DFT results

MgLiCuSnSe4 (I-4) was studied in GGA-PBEsol, where its bulk modulus B0 equals 45 GPa.
Within PET-OMAD-S (machine-learned potential), rutile tin(IV) oxide (P42/mnm, no. 136) is found to have a volume per atom of 12 Å3/atom. When it is measured, the volume is 11.92 Å³/atom (diffraction).
Within DFT-LDA, Ta2W3Ru2 (R-3m) is found to have a formation energy from the elements of 0.0 eV atom⁻¹.
molybdenum hemicarbide (P-3m1, no. 164) was studied in SG4, where its theoretical VBM–CBM gap equals 0.0 eV. Experiment gives Mo2C (phase not stated) a band gap of 0 eV (a metal, no gap).
Within PET-OMAD-S (machine-learned potential), Nb3W5 (Pmm2, no. 25) is found to have a VRH shear modulus G of 92.68 GPa, an isotropic Young's modulus in the Voigt–Reuss–Hill (VRH) scheme of 246.8 GPa, a νH of 0.332, a longitudinal wave velocity of the polycrystalline aggregate of 4.957 km/s, a transverse sound velocity vt of the polycrystalline aggregate of 2.488 km/s and an elastic-constant Debye temperature TD of 325.6 K.
Rb2ZnGeTe4 (I-42m, no. 121) was studied in GGA-PBEsol, where its volume per atom equals 33 Å3/atom.
magnesium monoxide (F-43m, no. 216) was studied in AM05, where its theoretical VBM–CBM gap equals 3.7 eV. Experimentally, MgO (rock-salt, Fm-3m) has a band gap of 8.0 eV (approximate value).
Ni4CuAgAl6 (C2/m, no. 12) was studied in SOGGA, where its volume per atom equals 13 Å3/atom.
Within GGA-PBEsol, BaMn2PbGe (Cmcm, no. 63) (remark: not the ground state) is found to have an average distance from Pb to its 4 nearest neighbors of 2.731 Å.
Within PET-MAD-S 1.6 (machine-learned potential), SnSi3 (P-4m2) (at 0.5 GPa) is found to have an orientation-averaged phonon thermal conductivity at room temperature of 59.71 W/(m K), an in-plane (⊥ c) lattice thermal conductivity at room temperature of 65.01 W/(m K), a lattice thermal conductivity parallel to c (300 K) of 49.12 W/(m K) and a κl,avg (300 K, no isotope scattering) of 66.41 W/(m K).
Na2LiO3 (Cm, no. 8) was studied in r²SCAN+D3(BJ)-ATM (remark: doubtful: it includes the strain energy of another functional's geometry), where its formation energy from the elements equals -1.3 eV atom⁻¹.
Within r2SCAN meta-GGA, Pd3In (Pm-3m, no. 221) (-1% uniaxial strain along [001]) is found to have a lowest optical phonon frequency at Γ (imaginary shown as negative) of 116.3 cm-1.
Within r2SCAN meta-GGA, TaV2N3 (P31m, no. 157) is found to have a volume per atom of 11 Å3/atom.
SrNiAuZn (R3m, no. 160) was studied in r2SCAN meta-GGA, where its lowest optical phonon frequency at Γ (imaginary shown as negative) equals 72.59 cm-1.
Sr2La4Pd3Pt3 (I4/mmm, no. 139) was studied in GGA-PBEsol, where its theoretical VBM–CBM gap equals 0.0 eV.
MnCuAl (P4/nmm, no. 129) was studied in r2SCAN meta-GGA, where its lowest optical phonon frequency at Γ (imaginary shown as negative) equals 145.0 cm-1.
GdIr2Si2 (I4/mmm) (+2% biaxial strain in the (001) plane) was studied in DFT-LDA, where its net magnetic moment μ equals 0.0 μB per atom.
CoBi2O6 (P-31m) was studied in SevenNet-l3i5 (machine-learned potential), where its volume per atom equals 13 Å3/atom.
Co2PdSn4 (R-3m, no. 166) (+0.75% biaxial strain in the (0001) plane) was studied in MACE-MPA-0 (machine-learned potential) (remark: without LO-TO splitting), where its highest optical phonon frequency at Γ equals 195 cm-1.
MgFe2SiP (I4mm, no. 107) was studied in r2SCAN meta-GGA, where its formation energy from the elements equals -0.3 eV atom⁻¹.
yttrium orthoscandate (R3c, no. 161) was studied in HSE06+BSE, where its binding energy of the first direct exciton equals 0.779 eV, its optical gap (lowest bright exciton) equals 5.617 eV and its n(589 nm) with excitonic effects equals 2.125.
In5N4Sb (I-4, no. 82) was studied in GFN1-xTB (tight binding), where its volume per atom equals 19 Å3/atom.
Within HISS, Au3Sn6BiSb2 (C2/m, no. 12) (+0.75% uniaxial strain along [001]) is found to have a theoretical VBM–CBM gap of 0.0 eV.
MoTaW4 (Cmmm, no. 65) was studied in optB86b-vdW, where its volume per atom equals 16 Å3/atom.
Within HSE06 hybrid DFT, La3P2Se (Immm, no. 71) is found to have a formation energy from the elements of -2.0 eV atom⁻¹.
Within HSE06 hybrid DFT, elpasolite Cs2NaInBr6 is found to have a lattice constant a of 11.26 Å, a density ρ of 4.110 g/cm3 and a mean nearest-neighbor separation of 2.970 Å.
RbPdO6Br (P312, no. 149) (on the lattice of CsPdO6Br) was studied in r2SCAN meta-GGA, where its mean nearest-neighbor separation equals 1.965 Å and its mean distance between the rubidium site and the 6 closest atoms equals 3.005 Å.
Hf4Pd (I4/mmm, no. 139) was studied in revTPSS, where its density of states within about 0.2 eV of the Fermi energy equals 1.033 states/eV per atom.
HfTiInN (P-3m1) was studied in GGA-PBEsol, where its volume per atom equals 15 Å3/atom.
C40 tantalum digermanide (at 10 GPa) was studied in GGA-PBEsol, where its volume per atom equals 15 Å3/atom. As measured, TaGe2 (P6222) at ambient pressure has a volume of 15.79 Å³/atom (diffraction).
La2Se3 (R-3c) was studied in WC, where its theoretical minimum direct band gap equals 2.291 eV. In the lab, La2Se3 (I-43d) shows a band gap of 2.3 eV.
wurtzite beryllium telluride (at 1 GPa) was studied in PET-OMat-S (machine-learned potential), where its lowest optical phonon frequency at Γ (imaginary shown as negative) equals 63.84 cm-1, its orientation-averaged phonon thermal conductivity at room temperature equals 65.26 W/(m K), its in-plane (⊥ c) lattice thermal conductivity at room temperature equals 66.65 W/(m K), its lattice thermal conductivity parallel to c (300 K) equals 62.48 W/(m K) and its κl,avg (300 K, no isotope scattering) equals 122.6 W/(m K).